B6Ba [Pm-3m], (311) face, slab thickness = 5.1 Å by HSE06 => calculated bandgap 0.4 eV
CuFeSb [R3m], (11-20) face, slab thickness = 4.1 Å by HSE06 => calculated bandgap 0.0 eV
KNaZnSe2, (001) film, about 8 Å thick (on the ordered crystal's own axes), with O for the outermost Se by HISS => calculated bandgap 3.1 eV
Al5CuNi2 [R3m], (11-20) face, slab thickness = 5.6 Å by HSE06 => calculated bandgap 0.0 eV
MgPd2 [Pnma], (001) face, slab thickness = 4.1 Å by MGGAC => calculated bandgap 0.0 eV
FeO3Y orthoferrite by MS-B86bl => calculated bandgap 0.0 eV; vs measured: band gap 2.58 eV (indirect, n-type)
B4CO4 [I-4], (110) face, slab thickness = 4.0 Å by GW (G0W0 from r2SCAN) => calculated bandgap 7.1 eV
Mg3Pd2RuSn3 [P-62m], (10-10) face, slab thickness = 19.7 Å by HSE06 => calculated bandgap 0.0 eV
F5H3Lu8O8 [R3m] by HSE06 => calculated bandgap 5.8 eV
NiTi2 [I4/mcm] by HSEsol => calculated bandgap 0.0 eV
Cr7Nb6 [R-3m], (10-11) face, slab thickness = 12.5 Å by HISS => calculated bandgap 0.0 eV
GaPd2Y [Pnma], (001) face, slab thickness = 8.3 Å by HISS => calculated bandgap 0.0 eV
ordered Cd0.5Zn0.5Se [R3m], (11-20) face, slab thickness = 8.3 Å by HSE06 => calculated bandgap 2.5 eV; vs measured: bulk Cd0.5Zn0.5Se (alloy, F-43m): band gap 2.1 eV (experimental value quoted from Adachi's 2009 compilation)
CoSiGe [P4/nmm] by HSE06 => calculated bandgap 0.0 eV
Ti2Bi [I4/mmm], (100) surface, 8.1 Å film by HISS => calculated bandgap 0.0 eV
GaMnRh2 [Fm-3m], (110) face, slab thickness = 10.6 Å by LDA => calculated bandgap 0.0 eV
Ti2MoAu [P4/mmm], (110) surface, 4.5 Å film by HSE06 => calculated bandgap 0.0 eV
Cl2H3Rb5 [C2/m], (100) face, slab thickness = 18.7 Å by r2SCAN+D3(BJ)-ATM+SOC => calculated bandgap 2.6 eV
Fe5Ni3PdPt [Amm2], (010) face, slab thickness = 7.2 Å by r²SCAN => calculated bandgap 0.0 eV
HfO2 [Pbcn] by HSE06 => calculated bandgap 6.4 eV; vs measured: HfO2 (amorphous): band gap 5.7 eV (electron energy loss spectroscopy)
Na2CrO4 [I-42m], (100) surface, 11.0 Å film by HSE06 => calculated bandgap 4.4 eV
Fe2MnNi3 [Amm2], (010) face, slab thickness = 5.2 Å by LDA => calculated bandgap 0.0 eV
Sr3Bi2 [R-3c] by HSE06 => calculated bandgap 1.0 eV
CaPdAlSi2 [I-4m2], (100) surface, 6.1 Å film by HSE06 => calculated bandgap 0.0 eV